Simulation summary

At the r2SCAN+U level, orthorhombic V$_{2}$LiO$_{4}$ (Imma, No. 74) shows a density of 4.07 g/cm3 and a signed distance to the hull of all other phases (positive above) of 20 meV per atom.
According to DFT-r2SCAN, monoclinic Ti$_{2}$EuNaO$_{6}$ (Cm, No. 8) has a density of 5.40 g/cm3, a signed distance to the hull of all other phases (positive above) of 24 meV per atom and an E$_{coh}$ of 6.09 eV atom⁻¹.
According to DFT-r2SCAN, tetragonal CuUPN (P4/nmm, No. 129) has a cell volume per atom of 14 Å^3/atom.
According to r2SCAN+U, triclinic Cr$_{2}$NiSiO$_{6}$ (P$\bar{1}$, No. 2) has a formation enthalpy of -2.2 eV atom⁻¹.
At the DFT-PBE level, tetragonal CuNaTe (P4/nmm, No. 129) shows a calculated lowest direct bandgap of 0.60 eV.
At the DFT-r2SCAN level, monoclinic FeSbTe (P2$_{1}$/c, No. 14) (non-spin-polarized) shows a cell volume per atom of 20 Å^3/atom.
At the r2SCAN+rVV10 level, AgBiS2 (P3121) shows a density of 6.99 g/cm3, a signed distance to the hull of all other phases (positive above) of -5 meV per atom and an E$_{coh}$ of 3.30 eV atom⁻¹. In experiments on AgBiS2 (matildite, P-3m1), the density is 6.99 g/cm³ (calculated from cell, X-ray).
At the DFT-PBE level, cubic Fe$_{9}$Ti$_{3}$Si$_{4}$ (Pm$\bar{3}$m, No. 221) shows a formation enthalpy of -0.6 eV atom⁻¹.
According to DFT-r2SCAN, tetragonal Be$_{2}$MoNb$_{2}$ (P4/mbm, No. 127) has a K$_{0}$ of 194 GPa.
At the r2SCAN+rVV10 level, rhombohedral Mo$_{2}$Rb$_{3}$Cl$_{9}$ (R3m, No. 160) shows a density of 3.46 g/cm3, a signed distance to the hull of all other phases (positive above) of 6 meV per atom and an E$_{coh}$ of 3.66 eV atom⁻¹.
According to DFT-r2SCAN, hexagonal Al$_{5}$PdLu$_{3}$ (P$\bar{6}$2m, No. 189) has a density of 7.29 g/cm3, an E$_{coh}$ of 4.58 eV atom⁻¹ and a DOS at E$_{F}$ of 0.271 per eV per atom.
At the r2SCAN+rVV10 level, PaF5 (I4/m) shows a density of 6.00 g/cm3, a signed distance to the hull of all other phases (positive above) of 12 meV per atom and an E$_{coh}$ of 5.86 eV atom⁻¹. When PaF5 (tetragonal, I-42d) is measured, the density is 6.28 g/cm³.
According to DFT-HSE06, monoclinic NbLi$_{2}$NaO$_{4}$ (Pc, No. 7) has a formation enthalpy of -2.4 eV atom⁻¹.
At the r2SCAN+U level, triclinic Rb$_{3}$NiO$_{6}$ (P$\bar{1}$, No. 2) shows a formation enthalpy of -1.1 eV atom⁻¹.
According to DFT-r2SCAN, triclinic TcZnCu$_{2}$O$_{6}$ (P$\bar{1}$, No. 2) has a calculated lowest direct bandgap of 0.37 eV.
According to DFT-r2SCAN, GdPt2Ge2 (C2/m) has a calculated band gap E$_{g}$ of 0.0 eV.
According to DFT-PBE, rhombohedral AgI$_{3}$ (R$\bar{3}$m, No. 166) has a cell volume per atom of 41 Å^3/atom.
At the DFT-r2SCAN level, monoclinic MoCsF$_{4}$ (P2/m, No. 10) shows a maximum local magnetic moment of 1.13 Bohr magnetons, a saturation magnetization of 0.00 T and a FM stabilisation energy against the most favourable competing order of -214.5 meV per magnetic atom.
At the r2SCAN+U level, monoclinic MnCo$_{3}$F$_{12}$ (C2/c, No. 15) shows a formation enthalpy of -2.3 eV atom⁻¹.
At the DFT-r2SCAN level, tetragonal manganese antimony nitride (P$\bar{4}$m2, No. 115) shows a maximum local magnetic moment of 3.78 Bohr magnetons, a saturation magnetization of 0.00 T, an abs(P(E$_{F}$)) of 0.0 % and a FM stabilisation energy against the most favourable competing order of -335 meV per magnetic atom. Experimentally, Mn3SbN (T1 tetragonal (c/a > 1), P4/mmm) has an ordered moment of 0.3 μB (for Mn, Mn(III) site, neutron diffraction).
According to r2SCAN+U, monoclinic Fe$_{4}$F$_{13}$ (C2/m, No. 12) has a calculated lowest direct bandgap of 1.36 eV.
At the DFT-r2SCAN level, CsBeTaO4 (F-43m) shows a magnetic moment of 0.0 μ_B/atom.
At the r2SCAN+rVV10 level, cubic TlCs$_{2}$AsI$_{6}$ (Fm$\bar{3}$m, No. 225) shows a cell volume per atom of 44 Å^3/atom.
According to r2SCAN+rVV10, alpha-praseodymium metaborate has a cell volume per atom of 10 Å^3/atom. In the lab, it shows a volume of 10.23 Å³/atom (diffraction).